Task: estimate the DFT (PBE) result for cubic cesium lead tribromide (space group #221) (pressure: 3 GPa).
Answer: theoretical minimum vertical band gap 1.001 eV

Task: estimate the hybrid DFT (HSE06) result for CuAlTi2O6 (space group #146) (biaxially strained by -0.75% in the (0001) plane).
Answer: theoretical minimum vertical band gap 2.240 eV

Q: What does hybrid DFT (HSE06) give for CaPbHfTiO6 (space group #6) (pressure: 3 GPa) (remark: doubtful: the cells may differ in a second way, such as a distortion that only some of them made, so their differences needn't come from the stated change)?
A: The theoretical minimum vertical band gap is 4.470 eV.

Task: estimate the HSE06@PBE result for a sheet of In3Al2GaS6.
Answer: theoretical minimum vertical band gap 2.984 eV

Q: What does HSE03 give for Si2GeN4 (space group #11)?
A: The theoretical minimum vertical band gap is 4.919 eV.

In the lab, SrTiO3 (Pm-3m) shows a smallest direct gap of 3.75 eV (cubic perovskite).
Task: estimate the TPSS result for cubic SrTiO3 (space group Pm-3m).
Answer: theoretical minimum vertical band gap 2.263 eV

Task: estimate the WC result for GeSi3O8 (space group P2/m) (-1% biaxial strain in the (001) plane).
Answer: theoretical minimum vertical band gap 3.669 eV

Q: What does DFT (PBEsol) give for ordered Ge0.5Si0.5O2 (space group #5) (biaxially strained by -1% in the (001) plane)?
A: The theoretical minimum vertical band gap is 4.362 eV.

Task: estimate the DFT (PBE) result for SrZnOTe (space group #63).
Answer: theoretical minimum vertical band gap 0.645 eV

Measurements on unstrained WSe2 (2H, P63/mmc) find a smallest direct gap of 1.73 eV.
Q: What does DFT (PBEsol) give for 2H-tungsten diselenide (space group #194) (biaxially strained by -2% in the (0001) plane)?
A: The theoretical minimum vertical band gap is 1.669 eV.

Experimentally, unstrained In0.5Ga0.5As (alloy, F-43m) has a band gap of 0.75 eV.
Task: estimate the PBE0 result for ordered In0.5Ga0.5As (space group #39) (-1.5% uniaxial strain parallel to [001]).
Answer: theoretical minimum vertical band gap 1.444 eV

Q: What does GLLB-SC give for ordered Sn0.5Ge0.5O2 (space group #31)?
A: The theoretical minimum vertical band gap is 2.920 eV.

Q: What does DFT (PBEsol) give for BiF3 (bismuth fluoride) (space group #62) (biaxially strained by -1% in the (001) plane)?
A: The theoretical minimum vertical band gap is 5.134 eV.

Q: What does HSE06@PBE give for KSrBr3 (space group #127) (at the lattice parameters of KSrCl3)?
A: The theoretical minimum vertical band gap is 5.192 eV.

Task: estimate the DFT (PBE) result for cubic sodium magnesium fluoride.
Answer: theoretical minimum vertical band gap 6.569 eV

Q: What does PBE0@PBE give for ordered Hf0.5Zr0.5O2 (space group #59) (biaxially strained by +0.75% in the (001) plane)?
A: The theoretical minimum vertical band gap is 6.938 eV.

Q: What does LAK give for PbZrO3 (PZO) (space group #99)?
A: The theoretical minimum vertical band gap is 3.254 eV.

Q: What does HSE06@PBE give for ordered CdSe0.5Te0.5 (space group #156)?
A: The theoretical minimum vertical band gap is 0.936 eV.

When LiCl (Fm-3m) at ambient pressure is measured, the band gap is 9.5 eV (approximate, exciton absorption not clearly separated, optical absorption).
Q: What does DFT (r2SCAN) give for rock-salt lithium chloride (pressure: 3 GPa)?
A: The theoretical minimum vertical band gap is 7.945 eV.

Experimentally, unstrained InGaZnO4 (R-3m) has a band gap of 3.27 eV (powder, optical gap).
Q: What does DFT (PBEsol) give for InGaZnO4 (IGZO) (space group #160) (biaxially strained by -1% in the (0001) plane)?
A: The theoretical minimum vertical band gap is 1.177 eV.

Task: estimate the GW (G0W0 from PBE) result for SnSi2C3 (space group I-4m2).
Answer: theoretical minimum vertical band gap 2.487 eV

Task: estimate the PBE0@PBE result for ordered Mg0.5Zn0.5Se (space group #156) (+1.6% biaxial strain parallel to (0001), zero out-of-plane strain).
Answer: theoretical minimum vertical band gap 3.233 eV

Q: What does GW (G0W0 from PBEsol) give for NaYAsBr (space group #160)?
A: The theoretical minimum vertical band gap is 3.012 eV.

Task: estimate the hybrid DFT (HSE06) result for a 2D slab of ZrSnS4.
Answer: theoretical minimum vertical band gap 1.847 eV